Computed values

## B1 magnesium sulphide
DFT-LDA results
modulus of rigidity (Hill average): 56.86 GPa
polycrystalline Young's modulus (Hill): 137.3 GPa
elastic modulus C11: 161.6 GPa
elastic modulus C12: 36.73 GPa
elastic modulus C44: 53.43 GPa

## cubic lead hafnate (space group No. 221)
DFT (PBE) results
modulus of rigidity (Hill average): 86.04 GPa
polycrystalline Young's modulus (Hill): 220.1 GPa
elastic modulus C11: 324.4 GPa
elastic modulus C12: 86.47 GPa
elastic modulus C44: 69.11 GPa

## ordered Zr₀.₅Hf₀.₅N (space group No. 123), using the ZrTiN₂ cell parameters
PET-MAD-S 1.6 (machine-learned potential) results
modulus of rigidity (Hill average): 149.7 GPa
polycrystalline Young's modulus (Hill): 386.7 GPa
elastic modulus C11: 493.5 GPa
elastic modulus C12: 317.9 GPa
elastic modulus C13: 109.0 GPa
elastic modulus C33: 724.7 GPa

## 2H-silicon carbide
DFT (PBEsol) results
modulus of rigidity (Hill average): 182.8 GPa
polycrystalline Young's modulus (Hill): 430.6 GPa
elastic modulus C11: 501.1 GPa
elastic modulus C12: 111.8 GPa
elastic modulus C13: 58.96 GPa
experimental value: SiC (phase not stated): shear modulus = 170 GPa (ceramic, sintered plate, average of nine points, ultrasonic pulse-echo), Young's modulus = 400 GPa (fiber)

## CoNi₂Pd (space group No. 123)
PET-OMat-S (machine-learned potential) results
modulus of rigidity (Hill average): 83.03 GPa
polycrystalline Young's modulus (Hill): 217.2 GPa
elastic modulus C11: 333.5 GPa
elastic modulus C12: 84.39 GPa
elastic modulus C13: 152.4 GPa
elastic modulus C33: 253.9 GPa

## SSeSr (space group No. 9)
DFT (r2SCAN) results
modulus of rigidity (Hill average): 18.75 GPa
polycrystalline Young's modulus (Hill): 48.71 GPa

## ScIn2GaO6 (space group R3)
DFT (PBE) results
modulus of rigidity (Hill average): 65.91 GPa
polycrystalline Young's modulus (Hill): 174.4 GPa
elastic modulus C11: 281.2 GPa
elastic modulus C12: 145.0 GPa
elastic modulus C13: 104.6 GPa

## CaHfNi₁₀ (space group No. 191)
PET-OMat-S (machine-learned potential) results
modulus of rigidity (Hill average): 75.46 GPa
polycrystalline Young's modulus (Hill): 195.0 GPa
elastic modulus C11: 251.2 GPa
elastic modulus C12: 111.0 GPa
elastic modulus C13: 95.68 GPa
elastic modulus C33: 304.0 GPa

## cubic zirconium oxysulfide
PET-OMat-S+D3(BJ) (machine-learned potential) results
modulus of rigidity (Hill average): 52.49 GPa
polycrystalline Young's modulus (Hill): 139.7 GPa
elastic modulus C11: 203.6 GPa
elastic modulus C12: 104.2 GPa
elastic modulus C44: 54.45 GPa
isotropic Poisson ratio (VRH): 0.331

## C15 NaPt₂ (space group No. 227)
DFT (r2SCAN) results
modulus of rigidity (Hill average): 70.83 GPa
polycrystalline Young's modulus (Hill): 180.1 GPa
elastic modulus C11: 202.5 GPa
elastic modulus C12: 95.89 GPa
elastic modulus C44: 85.67 GPa
isotropic Poisson ratio (VRH): 0.272

## GaInMg₂O₅ (space group No. 194)
SevenNet-l3i5 (machine-learned potential) results
modulus of rigidity (Hill average): 50.71 GPa
polycrystalline Young's modulus (Hill): 135.0 GPa
elastic modulus C11: 201.0 GPa
elastic modulus C12: 108.2 GPa
elastic modulus C13: 91.84 GPa
elastic modulus C33: 215.8 GPa

## SnSc2Te4 (space group I-4m2)
PET-OMAD-S (machine-learned potential) results
modulus of rigidity (Hill average): 27.38 GPa
polycrystalline Young's modulus (Hill): 68.72 GPa
elastic modulus C11: 119.8 GPa
elastic modulus C12: 14.50 GPa
elastic modulus C13: 8.84 GPa
elastic modulus C33: 116.6 GPa

## TlCaCl₃ (thallium calcium chloride) (space group No. 221)
DFT (PBE) results
modulus of rigidity (Hill average): 11.54 GPa
polycrystalline Young's modulus (Hill): 30.04 GPa
elastic modulus C11: 54.85 GPa
elastic modulus C12: 10.42 GPa
elastic modulus C44: 7.20 GPa

## CaLu2FeO6 (space group R-3)
MACE-MPA-0 (machine-learned potential) results
modulus of rigidity (Hill average): 46.29 GPa
polycrystalline Young's modulus (Hill): 119.6 GPa
elastic modulus C11: 232.5 GPa
elastic modulus C12: 92.35 GPa
elastic modulus C13: 32.67 GPa
elastic modulus C33: 134.9 GPa

## Co2Ni2Si7Ge (space group Fmm2)
PET-OMat-S (machine-learned potential) results
modulus of rigidity (Hill average): 45.88 GPa
polycrystalline Young's modulus (Hill): 124.7 GPa

## ZnCdSb2O7 (space group Imma)
MACE-MPA-0 (machine-learned potential) results
modulus of rigidity (Hill average): 81.33 GPa
polycrystalline Young's modulus (Hill): 206.0 GPa
isotropic Poisson ratio (VRH): 0.267
longitudinal wave velocity of the polycrystalline aggregate: 6.287 km s⁻¹
S-wave velocity of the polycrystalline material: 3.547 km s⁻¹
Debye temperature ΘD from the average sound velocity: 506.8 K

## ordered Hf₀.₅Zr₀.₅SnO₄ (space group No. 6)
PET-OMat-S (machine-learned potential) results
modulus of rigidity (Hill average): 22.02 GPa
polycrystalline Young's modulus (Hill): 54.50 GPa
isotropic Poisson ratio (VRH): 0.237
longitudinal wave velocity of the polycrystalline aggregate: 3.725 km s⁻¹
S-wave velocity of the polycrystalline material: 2.186 km s⁻¹
Debye temperature ΘD from the average sound velocity: 270.1 K

## PbSi₅Sn₂ (space group No. 35)
GFN1-xTB (tight binding) results
modulus of rigidity (Hill average): 21.20 GPa
polycrystalline Young's modulus (Hill): 57.71 GPa
isotropic Poisson ratio (VRH): 0.361
longitudinal wave velocity of the polycrystalline aggregate: 4.537 km s⁻¹
S-wave velocity of the polycrystalline material: 2.116 km s⁻¹
Debye temperature ΘD from the average sound velocity: 240.5 K

## CMoN₃Ti₃ (space group No. 38)
MACE-MPA-0 (machine-learned potential) results
modulus of rigidity (Hill average): 146.1 GPa
polycrystalline Young's modulus (Hill): 364.4 GPa

## Pb3C2Ge (space group P3m1)
PET-MAD-S 1.6 (machine-learned potential) results
modulus of rigidity (Hill average): 27.14 GPa
polycrystalline Young's modulus (Hill): 70.59 GPa
elastic modulus C11: 96.89 GPa
elastic modulus C12: 37.40 GPa
elastic modulus C13: 39.52 GPa
elastic modulus C33: 105.0 GPa

## rutile stannic oxide
DFT (PBE) results
modulus of rigidity (Hill average): 84.01 GPa
polycrystalline Young's modulus (Hill): 216.6 GPa
elastic modulus C11: 208.9 GPa
elastic modulus C12: 139.8 GPa
elastic modulus C13: 127.3 GPa
experimental value: shear modulus = 98 GPa (polycrystal, ultrasonic), Young's modulus = 263 GPa (298 K), C11 = 261.7 GPa (single crystal), C12 = 177.2 GPa (single crystal), C13 = 155.5 GPa (single crystal)

## rutile vanadium dioxide (space group No. 136)
MACE-MPA-0 (machine-learned potential) results
modulus of rigidity (Hill average): 85.20 GPa
polycrystalline Young's modulus (Hill): 225.2 GPa
elastic modulus C11: 272.8 GPa
elastic modulus C12: 166.8 GPa
elastic modulus C13: 169.9 GPa
elastic modulus C33: 344.7 GPa

## ordered Hf₀.₂₅Zr₀.₇₅O₂ (space group No. 71)
SevenNet-l3i5 (machine-learned potential) results
modulus of rigidity (Hill average): 87.27 GPa
polycrystalline Young's modulus (Hill): 228.4 GPa

## In₄NP₃ (space group No. 215)
DFT (PBE) results
modulus of rigidity (Hill average): 32.62 GPa
polycrystalline Young's modulus (Hill): 84.55 GPa
elastic modulus C11: 98.59 GPa
elastic modulus C12: 54.28 GPa
elastic modulus C44: 42.29 GPa
isotropic Poisson ratio (VRH): 0.296

## CInN₂Ti₂ (space group No. 8)
PET-OMat-S (machine-learned potential) results
modulus of rigidity (Hill average): 95.42 GPa
polycrystalline Young's modulus (Hill): 246.6 GPa

## Pb3SeTe2 (space group P-3m1)
DFT (PBEsol) results
modulus of rigidity (Hill average): 28.02 GPa
polycrystalline Young's modulus (Hill): 70.29 GPa
elastic modulus C11: 83.85 GPa
elastic modulus C12: 22.60 GPa
elastic modulus C13: 37.17 GPa

## Al₂As₃Ga₄P₃ (space group No. 156)
SevenNet-l3i5 (machine-learned potential) results
modulus of rigidity (Hill average): 33.33 GPa
polycrystalline Young's modulus (Hill): 85.69 GPa
elastic modulus C11: 114.7 GPa
elastic modulus C12: 47.40 GPa
elastic modulus C13: 35.14 GPa
elastic modulus C33: 134.4 GPa

## CdSb₄SnTl₂ (space group No. 8)
PET-OMAD-S (machine-learned potential) results
modulus of rigidity (Hill average): 16.97 GPa
polycrystalline Young's modulus (Hill): 44.36 GPa
isotropic Poisson ratio (VRH): 0.307
longitudinal wave velocity of the polycrystalline aggregate: 3.036 km s⁻¹
S-wave velocity of the polycrystalline material: 1.601 km s⁻¹
Debye temperature ΘD from the average sound velocity: 162.4 K

## ordered InAs₀.₅Sb₀.₅ (space group No. 115)
DFT (PBEsol) results
remark: doubtful: the k-mesh, or the interpolation on it, may be too coarse
modulus of rigidity (Hill average): 20.94 GPa
polycrystalline Young's modulus (Hill): 54.96 GPa
elastic modulus C11: 79.02 GPa
elastic modulus C12: 28.84 GPa
isotropic Poisson ratio (VRH): 0.312
empirical Vickers hardness estimate: 3.162 GPa

## O₆RuSr₂Ta (space group No. 123)
MACE-MPA-0 (machine-learned potential) results
modulus of rigidity (Hill average): 65.83 GPa
polycrystalline Young's modulus (Hill): 173.6 GPa
elastic modulus C11: 285.0 GPa
elastic modulus C12: 108.8 GPa
elastic modulus C13: 106.9 GPa
elastic modulus C33: 226.6 GPa

## ordered HgS₀.₇₅Se₀.₂₅ (space group No. 156)
Stillinger-Weber (force field) results
modulus of rigidity (Hill average): 22.69 GPa
polycrystalline Young's modulus (Hill): 60.87 GPa
elastic modulus C11: 96.12 GPa
elastic modulus C12: 50.41 GPa
elastic modulus C13: 45.48 GPa
elastic modulus C33: 100.3 GPa

## SnSi3C2Ge2 (space group P3m1)
PET-MAD-S 1.6 (machine-learned potential) results
modulus of rigidity (Hill average): 59.18 GPa
polycrystalline Young's modulus (Hill): 149.8 GPa
elastic modulus C11: 185.2 GPa
elastic modulus C12: 61.91 GPa
elastic modulus C13: 55.01 GPa
elastic modulus C33: 252.0 GPa